α2-Ti₃Al, substitutional Mg on the Al site (Mg_Al), 1-in-6 replacement / vdW-DF-C09 (remark: doubtful: it includes the strain energy of another functional's geometry) / substitution energy 1.86 eV
YGa₃ (1 1 1) [Pm-3m, No. 221], 12.2-Å-thick slab / PET-OMAD-S (machine-learned potential) / surface energy 0.96 J/m²
Sr2CrO3 [Immm] / PBEsol+DMFT / computed band gap 2.33 eV
TiCo2Al3 [P4/mmm], (110) surface, 4.0 Å film / PBEsol+SOC (remark: doubtful) / work function 4.49 eV
Mg₃Ru [I4/mmm, No. 139] / HSE06 hybrid DFT / density of states within about 0.4 eV of the Fermi level 0.420 states/eV per atom
Ti₆CoNi₂Pd₃ [Cmmm, No. 65] / GGA-PBEsol / density of states within about 0.4 eV of the Fermi level 1.200 states/eV per atom / shear modulus (Hill average) 50.96 GPa / Young's modulus (Hill average) 139.4 GPa / highest zone-centre vibration of the computed cell 268.6 cm⁻¹ / Poisson's ratio (Hill average) 0.368 / longitudinal speed of sound in a polycrystal 5.595 km/s
MgIr₄Zn₂Ga [P4/mmm, No. 123], substitutional Ge on the Ga site (Ge_Ga), 1-in-4 replacement / GAM / density of states within about 0.4 eV of the Fermi level 0.525 states/eV per atom
NbPt₆Sn [P4/mmm, No. 123], neutral antisite Pt on the Sn sublattice (Pt_Sn), 32 atoms/cell / HSEsol / density of states within about 0.4 eV of the Fermi level 0.327 states/eV per atom
ZrTaSi₂C₄ [P1, No. 1] / GGA-PBEsol / formation energy -0.04 eV per atom
Sc4Zn3Al [R-3m], (11-20) surface, 11.7 Å film / vdW-DF-C09 / computed band gap 0.00 eV
HfPdSi [Pnma, No. 62] / r2SCAN meta-GGA / lattice constant a 6.578 Å / lattice constant b 3.864 Å / lattice constant c 7.564 Å [experiment: a = 6.57, b = 3.874, c = 7.565 Å (diffraction, on the paper's own axes)]
TiSi [Cmmm], (010) surface, 12.4 Å film / r2SCAN meta-GGA / surface energy 1.19 J/m²